DFT results

We ran WC on ordered Mg₀.₅Cd₁.₅Pd (P6/mmm, #191) (same cell size and shape as MgPd₂Zn₃) and found that its density of states N(E) averaged over approximately EF ± 0.2 eV is 0.334 states/eV per atom.

When molybdenum(III) bromide (MoBr₃) (C2/m, #12) is calculated with rVV10, the ω_max(Γ) of the simulation cell is 282.1 cm⁻¹ and the max. atomic spin moment ms is 1.553 μ_B.

When Al₂In₂P₃As (P4̄m2, #115) is calculated with DFT (r2SCAN), the lowest zone-center optical phonon frequency (negative if imaginary) is 53.98 cm⁻¹.

When Cs2SnHgCl6 (R-3) (on the lattice of Cs2SnHgBr6) is calculated with vdW-DF-cx, the computed VBM–CBM gap is 0.65 eV.

We ran DFT (r2SCAN) on carborundum (SiC) (P4₂/mnm, #136) (under biaxial strain of +1.6% in the (001) plane) and found that its E(ε) − E(0) is 8.212 meV/atom and its mean biaxial stress (tension positive) is 7.587 GPa.

We ran DFT (PBEsol) on BeHF (I2₁2₁2₁, #24) (under biaxial strain of -3% in the (100) plane) and found that its lowest zone-center optical phonon frequency (negative if imaginary) is 130.6 cm⁻¹, its average high-frequency dielectric constant is 2.226 and its n_avg (long-wavelength limit, mean over directions) is 1.492.

We ran DFT (PBEsol) on Al₂ZrZn₃Ir₆ (Immm, #71) (under biaxial strain of +0.75% in the (100) plane) (remark: without LO-TO splitting) and found that its top zone-centre optical mode is 320 cm⁻¹.

When Hg2Zn2STe3 (Pm) is calculated with optB86b-vdW, the volume per atom is 29.7 Å^3/atom.

When AcLaLi₄Cs₂As₄ (C2/m, #12) is calculated with DFT (r2SCAN), the polycrystalline shear wave velocity is 2.158 km/s and the Debye temperature from elastic constants is 233.4 K.

When Hg3SSe2 (P3m1) (at 8 GPa) is calculated with DFT (r2SCAN), the lattice parameter along the a axis is 4.133 Å, the c is 20.49 Å, the ρ is 8.672 g/cm^3, the mean nearest-neighbour distance is 2.530 Å, the smallest first-neighbour distance of mercury is 2.471 Å and the d_max from Hg to its first coordination shell is 2.588 Å.

We ran OFR2 on Al₃InPSb₃ (Pmm2, #25) and found that its computed VBM–CBM gap is 0.70 eV.

We ran rVV10 on PbAs₂S₄ (R3̄m, #166) and found that its volume per atom is 22.8 Å^3/atom. Experiment gives PbAs2S4 (Pnma) a volume of 23.16 Å³/atom (diffraction).

When Bi₂Ba₂O₂S₃ (C2/m, #12) ((100) in-plane biaxial strain of -2.25%, no out-of-plane cell relaxation) is calculated with DFT (PBEsol), the E(ε) − E(0) is 8.258 meV/atom and the mean biaxial stress (tension positive) is -2.607 GPa.

We ran OFR2 on PdAl (P213) and found that its formation enthalpy is -0.90 eV per atom. In experiments on PdAl (phase not stated), the formation enthalpy is -39 kcal/mol (298 K).

We ran r²SCAN+rVV10 on AlCrSe₃ (Cmc2₁, #36) and found that its formation enthalpy is -0.92 eV per atom.

We ran hybrid DFT (HSE06) on Bi₃AuNi (P2₁/m, #11) and found that its formation enthalpy is -0.04 eV per atom.

When La2Pd3NiAl2 (P3m1) is calculated with DFT (PBEsol), the volume per atom is 19.6 Å^3/atom.

When Ti₃S₂Se₄ (P3̄m1, #164) (same cell size and shape as Ge₃S₂Se₄) is calculated with rVV10, the lowest zone-center optical phonon frequency (negative if imaginary) is 20.86 cm⁻¹.

When SnSrK₂S₄ (I4̄2m, #121) is calculated with r²SCAN+D3(BJ), the volume per atom is 26.2 Å^3/atom.

When ZrSHCl (R3m, #160) is calculated with HSE06+D3(BJ), the C13 is 9.97 GPa, the C33 is 57.85 GPa, the C44 is 13.26 GPa and the ν (Hill average) is 0.240.

We ran r²SCAN+D3(BJ)-ATM on LiGaSe2 (I-42d) and found that its formation enthalpy is -1.06 eV per atom.

When CuAgSrGe₂ (I4̄m2, #119) is calculated with hybrid DFT (HSE06), the computed VBM–CBM gap is 0.00 eV.

When Cd2Mg2SeTe3 (Pmm2) is calculated with TPSSh, the computed VBM–CBM gap is 2.04 eV.

When CsZnSbBr5Cl (P1) is calculated with DFT (LDA) (remark: doubtful: it includes the strain energy of another functional's geometry), the formation enthalpy is -1.23 eV per atom.

We ran r²SCAN+SOC on AlCu₄Mg (F4̄3m, #216) and found that its density of states N(E) averaged over approximately EF ± 0.2 eV is 0.448 states/eV per atom.

When ZrSi₃CGe₃ (Pmm2, #25) is calculated with DFT (LDA), the formation enthalpy is 0.10 eV per atom.

We ran PET-OMat-S (machine-learned potential) on SnFeMn₂ (F4̄3m, #216) and found that its bulk modulus B0 is 114 GPa.

We ran AM05 on GaBr₂I (P6₃/mmc, #194) and found that its volume per atom is 42.4 Å^3/atom.

When CdMgBa (P6̄m2, #187) is calculated with hybrid DFT (HSE06), the lowest zone-center optical phonon frequency (negative if imaginary) is 74.75 cm⁻¹.

We ran DFT (LDA) on MnSrCs₂Br₆ (P3̄m1, #164) and found that its max. atomic spin moment ms is 4.267 μ_B.

When ordered In₀.₂Ga₀.₈Sb (R3m, #160) (under biaxial strain of +1.2% in the (0001) plane) is calculated with DFT (PBEsol), the lowest zone-center optical phonon frequency (negative if imaginary) is 28.61 cm⁻¹.

We ran r²SCAN+SOC on GaNb (P2₁/m, #11) and found that its volume per atom is 16.5 Å^3/atom.